According to MACE-MPA-0 (machine-learned potential), MoZr2VN4 (P4mm, tetragonal) (remark: without LO-TO splitting) has a highest-frequency Γ mode without LO–TO splitting of 579 cm^-1.
At the PBE level, NiAg (P4/mmm, tetragonal) (remark: without LO-TO splitting) shows a highest-frequency Γ mode without LO–TO splitting of 222 cm^-1.
At the PBEsol level, Sb2AlP2As (P3m1, trigonal) (remark: doubtful: it relaxed to a cell whose proportions differ from the given one's by over 8%; without LO-TO splitting) shows a highest-frequency Γ mode without LO–TO splitting of 481 cm^-1.
According to PBEsol, HfSi5N8 (R-3m) (on the lattice of GeSi5N8) (remark: without LO-TO splitting) has a highest-frequency Γ mode without LO–TO splitting of 1008 cm^-1.
According to LDA, Si (Ia-3, cubic) (+3% biaxial strain in the (001) plane) (remark: without LO-TO splitting) has a highest-frequency Γ mode without LO–TO splitting of 439 cm^-1. In experiments on unstrained Si (diamond cubic, Fd-3m), the highest zone-centre phonon is 520.4 cm⁻¹ (Raman spectroscopy).
At the PET-OMAD-S (machine-learned potential) level, a sheet of WO2 (remark: without LO-TO splitting) shows a highest-frequency Γ mode without LO–TO splitting of 702 cm^-1.
At the optB88-vdW level, SrGa2 (P6/mmm, hexagonal) (-1.5% uniaxial strain along [1-100]) (remark: without LO-TO splitting) shows a highest-frequency Γ mode without LO–TO splitting of 244 cm^-1.
According to MACE-MPA-0 (machine-learned potential), BaCuSnO4 (I4mm, tetragonal) (remark: without LO-TO splitting) has a highest-frequency Γ mode without LO–TO splitting of 565 cm^-1.
According to r2SCAN, L12 TiPt3 (Pm-3m) (+1.2% biaxial strain in the (001) plane) (remark: without LO-TO splitting) has a highest-frequency Γ mode without LO–TO splitting of 171 cm^-1.
At the EAM (force field) level, CoCuAl (F-43m) (remark: without LO-TO splitting) shows a highest-frequency Γ mode without LO–TO splitting of 265 cm^-1.
According to LDA, hcp Au (remark: without LO-TO splitting) has a highest-frequency Γ mode without LO–TO splitting of 154 cm^-1.
At the rigid-ion Morse (force field) level, Ba2SrTi3O9 (Cm, monoclinic) (remark: doubtful; without LO-TO splitting) shows a highest-frequency Γ mode without LO–TO splitting of 760 cm^-1.
At the LDA level, CdSnO2 (P4mm, tetragonal) (on the lattice of PbSnO2) (remark: without LO-TO splitting) shows a highest-frequency Γ mode without LO–TO splitting of 520 cm^-1.
At the PET-MAD-S 1.6+D3(BJ) (machine-learned potential) level, Rb5PBr2 (P4/mmm, tetragonal) (remark: without LO-TO splitting) shows a highest-frequency Γ mode without LO–TO splitting of 143 cm^-1.
At the LDA level, B1 TaC (-3% biaxial strain in the (001) plane) (remark: without LO-TO splitting) shows a highest-frequency Γ mode without LO–TO splitting of 673 cm^-1.
At the PET-MAD-S 1.6 (machine-learned potential) level, Mg6SeTe5 (Cmmm) (remark: without LO-TO splitting) shows a highest-frequency Γ mode without LO–TO splitting of 212 cm^-1.
According to MACE-MPA-0+D3(BJ) (machine-learned potential), Al2AsSb (R3m, rhombohedral) (remark: without LO-TO splitting) has a highest-frequency Γ mode without LO–TO splitting of 350 cm^-1.
According to MACE-MPA-0+D3(BJ) (machine-learned potential), Cd2SnZnO4 (Pm, monoclinic) (remark: without LO-TO splitting) has a highest-frequency Γ mode without LO–TO splitting of 505 cm^-1.
At the SevenNet-0 (machine-learned potential) level, ScYO3 (P3m1) (at 10 GPa) (remark: without LO-TO splitting) shows a highest-frequency Γ mode without LO–TO splitting of 592 cm^-1.
According to PET-OMat-S (machine-learned potential), GeSi2O6 (C2, monoclinic) (+1.5% shear strain between [010] and [100]) (remark: without LO-TO splitting) has a highest-frequency Γ mode without LO–TO splitting of 1094 cm^-1.
According to PET-OMat-S (machine-learned potential), Ta2Nb2CrWN6 (P-6, hexagonal) (remark: without LO-TO splitting) has a highest-frequency Γ mode without LO–TO splitting of 667 cm^-1.
At the PBE level, Ca2ZrPbO6 (P4/mmm, tetragonal) (remark: without LO-TO splitting) shows a highest-frequency Γ mode without LO–TO splitting of 783 cm^-1.
According to Stillinger-Weber (force field), Cd4SSeTe2 (R3m, rhombohedral) (remark: without LO-TO splitting) has a highest-frequency Γ mode without LO–TO splitting of 343 cm^-1.
According to PBE, anatase-type ZrO2 (remark: doubtful; without LO-TO splitting) has a highest-frequency Γ mode without LO–TO splitting of 596 cm^-1. Experiment gives ZrO2 (monoclinic, P21/c) a highest zone-centre phonon of 757 cm⁻¹ (highest Raman-active mode, Raman spectroscopy).